Computed values

## ordered In0.25Ga0.5Al0.25P (space group P-4m2)
PBEsol+D3(BJ) results
formation energy per atom: -0.3 eV atom⁻¹

## TaReS4 (space group P-6m2)
DFT-LDA results
DOS near EF (about ±0.2 eV): 0.736 states/eV per atom

## WSeTe (space group P6_3mc), +2% uniaxial strain along [11-20]
optB88-vdW results
lowest optical phonon frequency at Γ (imaginary shown as negative): 17.95 cm-1

## KO3Br (space group R3m), +2.4% uniaxial strain along [1-100]
r2SCAN+D3(BJ) results
lowest optical phonon frequency at Γ (imaginary shown as negative): 93.01 cm-1
ε∞ (isotropic average): 2.819
mean long-wavelength refractive index: 1.679
experimental value: unstrained KO3Br (R3m): refractive index 1.678 (powder, at 589 nm, in the basal plane, grain immersion)

## CeRhCd2In3 (space group P-4m2), +3% biaxial strain in the (100) plane
DFT (PBE) results
magnetic moment: 0.1 Bohr magnetons per atom

## K2CdSiSe4 (space group I-4), +1.5% uniaxial strain along [110], other dimensions held
DFT (PBE) results
total energy per atom referenced to zero strain: 0.690 meV/atom
σ (uniaxial, tension positive): 0.481 GPa

## Cd2SnMgO4 (space group P4mm)
r2SCAN+D3(BJ) results
hole effective mass (harmonic mean over directions): 1.327 mₑ

## ErTa (space group P-6m2)
DFT (PBEsol) results
DOS near EF (about ±0.2 eV): 3.577 states/eV per atom
mean carrier speed at the Fermi energy: 1.089 10⁵ m/s
spin polarization near the Fermi level: -68.04 %
maximum spin magnetic moment on a single atom: 2.499 μ_B

## Sc3InGa2N6 (space group Cm)
MACE-MPA-0 (machine-learned potential) results
lowest optical phonon frequency at Γ (imaginary shown as negative): 90.85 cm-1

## cobalt metal (space group Fm-3m), started as Fmmm
r2SCAN meta-GGA results
DOS near EF (about ±0.2 eV): 0.659 states/eV per atom
mean carrier speed at the Fermi energy: 5.337 10⁵ m/s
spin polarization near the Fermi level: -63.05 %
maximum spin magnetic moment on a single atom: 1.854 μ_B
experimental value: Co (cubic close-packed (fcc), nanocrystalline, Fm-3m): ordered moment 1.8 μB (film, 21.6 nm, for Co, 300 K, SQUID magnetometry)

## Zn2PCl (space group P3m1), -0.75% biaxial strain in the (0001) plane
PBE+D3(BJ) results
unit-cell parameter a: 3.921 angstrom
lattice parameter c: 6.535 angstrom
D_calc: 3.764 g/cm3
mean nearest-neighbor separation: 2.328 angstrom
shortest P–neighbor distance in the first coordination shell: 2.248 angstrom
longest center-to-vertex distance in the P coordination polyhedron: 2.273 angstrom

## HfSnO4 (space group Cmmm)
WC results
remark: without LO-TO splitting
ω_max(Γ): 757 cm-1

## Na2CO3 (space group C2/m), +1.5% biaxial strain in the (001) plane
DFT-LDA results
remark: doubtful
hole effective mass (harmonic mean over directions): 3.179 mₑ

## aluminum orthovanadate (space group I4_1/a)
DFT (PBEsol) results
D_calc: 4.005 g/cm3
mean nearest-neighbor separation: 1.755 angstrom
unit-cell parameter a: 4.523 angstrom
⟨d⟩ from the Al site to its 8 NNs: 2.203 angstrom

## magnesium metastannate (space group R32)
DFT (PBEsol) results
unit-cell parameter a: 5.256 angstrom
lattice parameter c: 14.19 angstrom
D_calc: 5.607 g/cm3
mean nearest-neighbor separation: 2.046 angstrom

## GaB7N8 (space group Imm2)
rev-vdW-DF2 results
electron band mass: 0.59 mₑ

## LiLaSb2O7 (space group I-4m2)
DFT (PBEsol) results
remark: doubtful: the gap is so narrow that the bands may be inverted
hole effective mass (harmonic mean over directions): 4.089 mₑ

## MnNiBAs (space group Pm), at 6 GPa
DFT (PBE) results
DOS near EF (about ±0.2 eV): 0.439 states/eV per atom
spin polarization near the Fermi level: 4.89 %
maximum spin magnetic moment on a single atom: 2.249 μ_B

## ordered Mg0.5Zn0.5O (space group Cm), -1.2% uniaxial strain along [010]
DFT (PBE) results
calculated minimum direct band gap: 1.760 eV
experimental value: Mg0.5Zn0.5O (alloy, P63mc): band gap 4.5 eV (film)

## Mn2Fe2Co (space group Cm), +1.2% biaxial strain in the (001) plane
SevenNet-l3i5 (machine-learned potential) results
total energy per atom referenced to zero strain: 1.460 meV/atom
half-trace of the in-plane stress tensor (compression negative): 1.676 GPa

## Nd2FeO4 (space group I4/mmm)
DFT (PBE) results
volume: 13 Å^3/atom

## ordered Cd0.25Zn0.75Te (space group P3m1), +0.5% uniaxial strain along [0001]
PBE0 results
calculated minimum direct band gap: 2.309 eV

## ordered Hf0.5Zr0.5Se2 (space group P2_1/m), -3% uniaxial strain along [100], other dimensions held
r2SCAN meta-GGA results
hole effective mass (harmonic mean over directions): 0.319 mₑ
total energy per atom referenced to zero strain: 8.707 meV/atom
σ (uniaxial, tension positive): -3.993 GPa

## ZrCrN2 (space group P-6m2)
DFT (PBEsol) results
remark: not the ground state
DOS near EF (about ±0.2 eV): 0.517 states/eV per atom
mean carrier speed at the Fermi energy: 3.736 10⁵ m/s
spin polarization near the Fermi level: 26.01 %
maximum spin magnetic moment on a single atom: 2.629 μ_B